DFT results

When a superlattice of alternating (111) layers of rock-salt MgO and BeO (3 and 1 cation planes in turn, stress-free, space group C2/m, pseudocubic axes a ≤ b ≤ c, single domain at 0 K and fixed strain) is calculated with PBEsol (remark: not checked against measurements; the rock-salt cell is probably only metastable; r2SCAN+rVV10 misses the rise in permittivity seen in real (Be,Mg)O films), the mean out-of-plane relative permittivity over a field sweep of ±1 MV cm⁻¹ is 11.4, the induced polarization perpendicular to the layers at E = 1 MV/cm is 0.92 μC/cm2 and the stored energy density at an out-of-plane field of 1 MV/cm is 0.46 J/cm³.

When the gas-phase reaction Co(iPr-amd)2 → Co(iPr-amd)(CH3) + CH3CH(CH3)NC(CH3)NCHCH3 (iPr-amd: N,N'-diisopropylacetamidinate) is calculated with ωB97M-V//PBE0-D3(BJ) (remark: not checked against measurements), the molar reaction enthalpy at 298 K is 242.5 kJ/mol.

When the reaction ethanedithiol → C2H5S2* + H* (by S-H scission, opening one of the surface's Si-N bonds; ethanedithiol = 1,2-ethanedithiol) on a-Si$_3$N$_4$ with 4.3 NH$_2$/nm² and 4.3 NH/nm² (1.16 nm² cell) is calculated with optB88-vdW//r2SCAN+rVV10 (remark: not checked against measurements; its edge-sharing tetrahedra may be unusually reactive; one patch of a glass that a learned potential made; the slab has a lower form), the energy of the adsorbed products relative to the separated reactants is -0.79 eV.

We ran rev-vdW-DF2 with spin-orbit coupling on a 5-layer stack of BN in Ab Bc Cb Bc Ca stacking (sites lettered from the bottom, anions in capitals) (remark: not checked against measurements) and found that its E$_{CBM}$(M) − E$_{vac}$ (top side) is -1.673 eV, its layer 1 contribution to the CBM (layers counted from the bottom) is 6 %, its layer 2 contribution to the CBM (layers counted from the bottom) is 24 %, its layer 3 contribution to the CBM (layers counted from the bottom) is 41 %, its layer 4 contribution to the CBM (layers counted from the bottom) is 23 % and its layer 5 contribution to the CBM (layers counted from the bottom) is 6 %.

When Sc substituting for Al at the coincidence interface of Al3Sc(111) with Ti(0001) (one antisite atom per 0.87 nm², matched at 1:4 surface cells, rotated by 0°, Ti strained by -1.6% and -1.6%) is calculated with PBEsol (remark: not checked against measurements; an idealized interface, with no sites tried inside the Ti), the ΔE$_{seg}$ for the lowest-energy segregation site, bulk Al$_3$Sc substitutional reference (negative = attractive) is -0.13 eV.

We ran LDA on oxygen-deficient ferroelectric o-phase ZrO$_2$ (Pca2_1), uncompensated, O-site vacancy fraction 3.12% ((111) film at +2% biaxial strain, Zr32O62 cell) (remark: not checked against measurements) and found that its average low-frequency dielectric constant at constant strain is 26.7, its out-of-plane static dielectric constant at fixed strain is 25.9, its mean optical dielectric constant is 6.12, its long-axis (a) static dielectric constant, strain-clamped is 23.0, its ε$_b$ at fixed strain (static) is 28.8 and its ε$_c$ at fixed strain (static, polar axis) is 28.4.

We ran LAK on r2SCAN geometries on an In atom (neighbours O at 2.07, 2.09, 2.14, 2.14 and 2.23 Å; nearest metal Ga at 3.11 Å; 4.77 Å from the defect) at an O vacancy (charge +1; the missing O was bonded to 1 In, 1 Ga and 2 Zn; nearest metals Ga at 1.9 Å, Zn at 2.2 Å, Zn at 2.2 Å, In at 2.4 Å and In at 3.5 Å) in amorphous mixed oxide of indium, gallium and zinc in the atomic proportions 3:2:1 (remark: a learned potential made the glass; it may ionize in a larger cell; this form is never the stable one in HSE06) and found that its s-projected atomic spin population (PAW sphere) is 0.003 electrons, its p-orbital spin population in the atom's PAW sphere is 0.003 electrons and its d contribution to the atomic spin moment inside the PAW sphere is 0.002 electrons.

When the wolfram(210) surface (space group Im-3m) (unreconstructed, vicinal to (110)) is calculated with LDA on rescaled PBEsol geometries (remark: not checked against measurements), the work function φ is 4.59 eV. In the lab, the (210) surface of W (Im-3m) shows a work function of 4.38 eV ((210) face).

We ran transition-state theory on rev-vdW-DF2//r2SCAN+rVV10 on H2O adsorbed on a full inhibitor layer of ethanol (bound by EtOH + OH* → C2H5O* + H2O; 5.4 per nm²) on amorphous Al$_2$O$_3$ film surface with an areal OH density of 7.2/nm² (1.11 nm² cell, gas at 10 Pa) (remark: r2SCAN+rVV10 missed its lab check on layers' densities and losses; one patch of a glass that a learned potential made; the reference surface relaxed to a lower form; the slab has a lower form) and found that its log10 of the equilibrium fractional coverage by the intact molecule at 250 °C, ignoring reactions is -5.1.

When a Ga atom (neighbours O at 1.83, 1.88, 1.89 and 2.28 Å; nearest metal Zn at 2.83 Å; 1.8 Å from the defect) at an O vacancy (charge +1; the missing O was bonded to 1 In and 2 Ga; nearest metals Ga at 1.8 Å, In at 1.9 Å, Ga at 2.9 Å, In at 3.0 Å and Zn at 3.3 Å) in amorphous mixed oxide of indium, gallium and zinc in the atomic proportions 4:2:3 is calculated with LAK on r2SCAN geometries (remark: not checked against measurements; a learned potential made the glass; the isotropic part lacks core polarization; this form is never the stable one in HSE06), the Fermi contact term of the ⁶⁹Ga nucleus is 627 MHz, the ⁶⁹Ga principal hyperfine coupling (smallest in magnitude) is 577 MHz, the intermediate-magnitude ⁶⁹Ga A-tensor principal component is 580 MHz and the ⁶⁹Ga hyperfine coupling A$_{zz}$ (largest-magnitude principal value) is 723 MHz.

We ran one-shot HSE06 on r2SCAN+rVV10 orbitals and geometries on a slab model of the tetragonal HfO$_2$ (110) surface (P42/nmc, free-standing, 4 cation layers) (indexed on a 3.6 × 3.6 × 5.2 Å cell, with 2 H2O taken up on each face per 26 Å² cell) (remark: the same calculation in r2SCAN+rVV10 missed its lab check; the bare film was held to its symmetry) and found that its binding energy per adsorbed H$_2$O relative to the pristine film (negative for favorable binding) is -1.816 eV.

We ran PBEsol on r2SCAN+rVV10 geometries on Te-doped rutile TiO$_2$ (1 Te replacing Ti in 16 formula units) (stress-free, space group Fmm2, the ideal rutile cell's axes a ≤ b) (remark: not checked against measurements; its symmetry isn't settled) and found that its average Born effective charge of O along the a axis is -3.14 e, its average Born effective charge of O along the b axis is -3.14 e and its mean O Born charge Z* parallel to the c axis is -3.81 e.

We ran ωB97M-V/SMD//B3LYP-D4 with 12 explicit outer waters on [AlF(H$_2$O)$_5$]²⁺ in aqueous solution (octahedral, singlet) and found that its summed IAO partial charge of the outer waters is 0.71 e.

When a free-standing (100) slab, 1.29 nm thick, of nickel monoaluminide (space group Pm-3m) (9 atomic layers, both faces Al-terminated, 300 K, current along [011]) is calculated with PBEsol on rescaled r2SCAN geometries (remark: not checked against measurements), the ballistic conductance per unit width at E − E$_F$ = -0.2 eV is 17.4 G₀/nm, the ballistic conductance per unit width at E − E$_F$ = -0.1 eV is 16.1 G₀/nm, the ballistic conductance per unit width at E − E$_F$ = +0.1 eV is 17.1 G₀/nm and the ballistic conductance per unit width at E − E$_F$ = +0.2 eV is 17.9 G₀/nm.

When the reaction SiMe3* → SiMe2* + Me* (further dissociation; following SiMe3(NMe2) → SiMe3* + NMe2*; the grafted Si is bonded to one Ir of the surface) on bare Ir(111) (1.02 nm² cell) is calculated with RPBE//r2SCAN+rVV10 (remark: not checked against measurements), the activation barrier from the start of the path is 0.64 eV and the activation energy of the reverse reaction is 0.20 eV.

When the transition state of the gas-phase protolysis TiF4 + N2H4 → Ti(NH2NH)F3 + HF (singlet path) is calculated with ωB97X-D3(BJ), the H-F distance (forming bond) is 1.04 Å and the BO_Mayer(H–F) of the forming bond is 0.68.

When CH$_3$CH(CH$_3$)NCHCHNC(CH)CH$_3$* → CH$_3$CH(CH$_3$)NCCHNC(CH)CH$_3$* + H* on Al/Co-terminated CoAl(110) is calculated with RPBE//rev-vdW-DF2 (remark: not checked against measurements; the program warned about an electronic state), the reaction energy for separately adsorbed reactants and products is -0.47 eV.

We ran LC-ωPBE-D3(BJ)/SMD//B3LYP-D4 on the aqueous cleavage of the Si-O bond of SiF3-OH by OH⁻ (3 further explicit waters, etchant at 1 mol/L, associative path) (remark: this method missed its lab check; the change with temperature is unreliable) and found that its decadic logarithm of the Eyring–Polanyi rate per bond in s⁻¹ at 80 °C with etchant at 1 mol dm⁻³ is 3.7.

When Li2In (space group Cmcm) (r2SCAN structure, axes c < a < b) is calculated with r2SCAN+SOC, the (ρ₀λ)_a, constant mean free path is 16.2 ×10⁻¹⁶ Ω m², the product of bulk resistivity and electron mean free path for current along b, with constant mean free path is 23.4 ×10⁻¹⁶ Ω m², the ρ₀λ product along c (constant mean free path approximation) is 12.4 ×10⁻¹⁶ Ω m² and the resistivity times electron mean free path (same λ for all states, from the directional mean of the conductivity) is 16.2 ×10⁻¹⁶ Ω m².

We ran r2SCAN with HSE06 band edges on Sn on In's site in bixbyite In2O3 (space group Ia-3) (on the 8a site with 6 O neighbours at a mean 2.18 Å, in the growth that favours it most, with chemical potentials relative to the elements of 0 eV for Sn and -0.42 eV for In) (remark: not checked against measurements) and found that its ΔE$_f$(q = +1) with the Fermi energy at the VBM is -3.10 eV and its formation energy with the Fermi level at midgap is -1.79 eV.

When the reaction CH3N* → CH3* + N* on Si-terminated ZrSi2(021) (axes c < a < b) is calculated with harmonic transition-state theory on r2SCAN+rVV10//rev-vdW-DF2 (remark: the same calculation in rev-vdW-DF2 missed its lab check on barriers), the decadic logarithm of the forward rate coefficient in s⁻¹ at 200 °C is -9.3, the decadic logarithm of the forward rate coefficient in s⁻¹ at 300 °C is -5.3, the decadic logarithm of the forward rate coefficient in s⁻¹ at 400 °C is -2.5 and the lg(k$_{rev}$/s⁻¹) at 300 °C, site-normalised, unit coverages is -12.8.

When the reaction GaCH3(g) → GaCH3* (adsorption of a growth species) on H-covered InP(001), 2×2 reconstructed (one H on each dimer, 1.39 nm² cell) is calculated with RPBE//r2SCAN+rVV10 (remark: not checked against measurements), the E$_{ad}$ (< 0 for a bound adsorbate) is -0.16 eV.

We ran PBEsol ΔSCF on r2SCAN+rVV10 geometries on an S atom (in F4S, which has no bond to the surface; bonded to 4 F) of reacted SF6 (split into F4S (with no bond to the surface) and 2 × F (on Si)) on silicon (100) surface in the 2×1 reconstruction with one hydrogen atom bonded to each dimer atom (coverage 0.85 per nm²) (remark: not checked against measurements; other products may be lower; less sure, as electrons probably drifted into a level that the hole pulls down; a charge-transfer final state, so the main line may lie higher) and found that its S 2p3/2 BE shift from S with 6 bonded F neighbors in SF$_6$ vapor is -5.88 eV.

We ran r2SCAN + T-matrix and Boltzmann transport on a vacancy on O's site in ZnInGaO4 (space group R3m) (ordered model, (1 Ga + 3 Zn)-coordinated O site, charge +2, no free-carrier scattering, averaged over directions) (remark: this method missed its lab check on dopants that give free carriers; the defect's scattering is probably a little low; the real, disordered material conducts heat much less well; a lower structure may have been missed; this charge state may not be the stable one) and found that its defect concentration n$_d$ that lowers κ$_L$ by 10% at 300 K is 2.3e+19 cm⁻³ and its defect concentration n$_d$ that lowers κ$_L$ by 50% at 300 K is 5.1e+20 cm⁻³.